At the HLE17 level, Cs1 O8 Te3 Y1 (R-3) (on the r2SCAN structure) shows a theoretical Eg^dir of 4.11 eV.
According to r2SCAN0, rock-salt ScN has a theoretical Eg^dir of 2.96 eV. In experiments on it, the smallest direct gap is 2.1 eV (rock-salt).
At the r2SCAN+D3 level, dwornikite (NiSO4·H2O) shows a theoretical Eg^dir of 3.28 eV.
At the vdW-DF3-opt2 level, Bi4 Cs1 Te6 (C2/m) shows a theoretical Eg^dir of 0.36 eV. When it is measured, the band gap is 0.1 eV (approximate value).
At the PBEsol-1/2 level, wurtz-stannite Li2CdGeS4 (on the r2SCAN structure) shows a theoretical Eg^dir of 3.54 eV. In the lab, it shows a band gap of 3.15 eV.
At the LC-ωPBE level, CsInTe2 (C2/c) (on the r2SCAN+rVV10 structure) shows a theoretical Eg^dir of 6.80 eV.
According to TASK, As2 K3 S8 Sm1 (C2/c) (on the r2SCAN+rVV10 structure) (remark: 4f levels left out) has a theoretical Eg^dir of 2.79 eV. In experiments on As2 K3 S8 Sm1 (C2/c), the band gap is 2.2 eV (UV/vis/NIR spectroscopy).
According to B3LYP, Pd1 Se1 (P42/mbc) (on the r2SCAN structure) has a theoretical Eg^dir of 1.28 eV.
At the vdW-DF2 level, BeSO4 (I-4) shows a theoretical Eg^dir of 6.73 eV.
According to G0W0 from PBE, hexagonal InGaO3 (on the r2SCAN structure) has a theoretical Eg^dir of 3.57 eV. Measurements on InGaO3 (β-Ga2O3 type, C2/m) find a band gap of 3.3 eV (approximate).
According to B3LYP, MgCr2O4 (Fd-3m) has a theoretical Eg^dir of 4.86 eV. Experiment gives MgCr2O4 (Fd-3m) an optical gap of 1.95 eV (nanostructure, diffuse reflectance).
At the r2SCAN0 level, Cl2 Nb1 S2 (C2/m) (on the r2SCAN+rVV10 structure) shows a theoretical Eg^dir of 3.32 eV.
According to PBE0, 1T-ZrS2 has a theoretical Eg^dir of 3.27 eV.
At the an optimally tuned hybrid with spin-orbit coupling level, zircon-type YAsO4 (I41/amd) (on the r2SCAN structure) shows a theoretical Eg^dir of 7.41 eV.
At the optB88-vdW level, scheelite-type PbMoO4 shows a theoretical Eg^dir of 2.80 eV.
According to LDA, half-Heusler HfNiSn has a theoretical Eg^dir of 1.06 eV.
According to r2SCANh, HgF2 (Fm-3m) has a theoretical Eg^dir of 2.49 eV.
According to r2SCAN, corrected for spin-orbit coupling, Bi1 S2 Tl1 (R-3m) has a theoretical Eg^dir of 0.20 eV. Measurements on it find a band gap of 0.4 eV.
According to HSE06, RbSb (P212121) has a theoretical Eg^dir of 1.09 eV. Experiment gives it a band gap of 0.88 eV.
At the r2SCANh level, KV2O4(IO3)3 (Ima2) (on the r2SCAN structure) shows a theoretical Eg^dir of 2.57 eV.
At the HSEsol level, B10 Ba2 O17 (P-1) (remark: it relaxed far from the starting structure) shows a theoretical Eg^dir of 7.58 eV.
According to LC-ωPBE, trirutile ZnSb2O6 (on the r2SCAN structure) has a theoretical Eg^dir of 8.34 eV. In experiments on it, the band gap is 3.35 eV (powder, UV-vis diffuse reflectance).
According to RPBE, monoclinic Bi2O3 has a theoretical Eg^dir of 2.68 eV. As measured, Bi2O3 (β, tetragonal, P-421c) has a band gap of 2.58 eV.
At the AM05 level, Ag2 K1 S3 Sb1 (P-1) shows a theoretical Eg^dir of 1.60 eV.